V3Se in Pm-3n, #223; r2SCAN; Poisson's ratio (Hill average) 0.259; longitudinal speed of sound in a polycrystal 6.784 km/s; transverse speed of sound in a polycrystal 3.871 km/s; elastic Debye temperature 544.3 K
Pb6Sn6S8TeSe3 in Cm, #8; PBEsol; volume 25.9 Å³ per atom
U2Pt2Sn in P4/mbm, #127; HSE06; calculated band gap 0.00 eV [experiment: U2Pt2Sn (P42/mnm): band gap = 0 eV (a metal, no gap)]
SrPb3Ti4O12 in Amm2, #38, In on the Pb site (site 1 of 3), sublattice concentration 1/6; r2SCAN+rVV10 (remark: doubtful: it relaxed to a cell whose proportions differ from the given one's by over 8%); substitution energy 1.03 eV
Y3Au2Al in P4/mmm, #123, neutral B interstitial defect, 24-atom host supercell; r2SCAN; density of states within about 0.4 eV of the Fermi level 0.525 states/eV per atom
PdPt2F9 in P321, #150; PET-MAD-S 1.6 (machine-learned potential) (remark: doubtful: the cell and its end members may not have kept one structure); energy of mixing from PdF3 and PtF3 in the P321 structure -72.29 meV/atom
NaAlSn2O6 in R3; TASK; hole mass (harmonic mean over directions) 3.543 m_e
BeHgS2 in I-42d, #122, Zn on the Be site, sublattice concentration 1/8; WC; calculated widest gap near the Fermi level 1.329 eV; calculated gap between filled and empty levels 1.329 eV
Li2O (lithia) in Fm-3m, #225, (3 1 1) slab, slab thickness = 5.5 Å; r2SCAN+D3(BJ)-ATM; surface energy 1.83 J/m²
Hf2TaS3Te3 in Cm, #8; HSE03; density of states within about 0.2 eV of the Fermi level 0.343 states/eV per atom
MoRu2Ni in Imm2; HISS+SOC; density of states within about 0.2 eV of the Fermi level 0.836 states/eV per atom; mean Fermi velocity 4.211 10⁵ m/s
MnFe5CoGe in Pm, #6; PBEsol; density of states within about 0.4 eV of the Fermi level 0.987 states/eV per atom; spin polarisation near the Fermi level -0.66 %; largest spin moment on one atom 2.366 μB; energy of mixing from Fe6CoGe and Mn6CoGe in the R-3m structure 19.75 meV/atom
V4AlSe8 in F-43m, #216, Sn on the vanadium site, sublattice concentration 1/8; r2SCAN (remark: doubtful: the cells may be in different spin or electronic states, so their differences needn't come from the stated change); lattice constant a 10.45 Å; change in volume per atom 7.269 %
WVS4 in P-3m1, #164, As on the S site (site 1 of 4), sublattice concentration 1/24; rVV10; density of states within about 0.4 eV of the Fermi level 0.320 states/eV per atom; spin polarisation near the Fermi level -7.87 %; net spin moment of the cell 4.854 μB; largest spin moment on one atom 0.785 μB
Be12Nb in I4/mmm, #139, neutral vacancy on the Be sublattice (14-fold site), 52-atom host supercell; HSE06; density of states within about 0.4 eV of the Fermi level 0.180 states/eV per atom
L12 Pt3Ag in Pm-3m, As substituting for Ag, 1 in 8; PBEsol; density of states within about 0.4 eV of the Fermi level 0.836 states/eV per atom
Hf6TiC5N2 in Cm, neutral N vacancy (next to 6 Hf), 42-atom cell; PBEsol; density of states within about 0.4 eV of the Fermi level 0.200 states/eV per atom
SeS2 in P1, I substituting for S (site 1 of 4), 6.25% I; LDA (remark: doubtful); calculated widest gap near the Fermi level 0.303 eV
KTlCdSiS4 in I222, #23; mBJ (remark: doubtful); mean electron mass 0.90 electron masses
Ir4Rh6NiPt3 in P1; r2SCAN; calculated band gap 0.00 eV
MgPb2S2Se in P-3m1; SevenNet-l3i5 (machine-learned potential); volume 24.9 Å³ per atom
monoclinic tungsten diphosphide, S on the P site (8-fold site), sublattice concentration 1/24; r2SCAN; lattice constant a 8.474 Å; lattice constant b 3.198 Å; lattice constant c 7.478 Å; mean distance from the doped site to its 8 nearest neighbours 2.665 Å; change in volume per atom 0.233 %
SrCo2Ga5 in Immm, #71, (1 0 0) slab, slab thickness = 9.9 Å; HSE06; work function 3.95 eV
AgBi3O4Br2 in Amm2, #38, (1 1 0) slab, slab thickness = 7.8 Å; vdW-DF3-opt1 (remark: doubtful: it includes the strain energy of another functional's geometry); surface energy 0.69 J/m²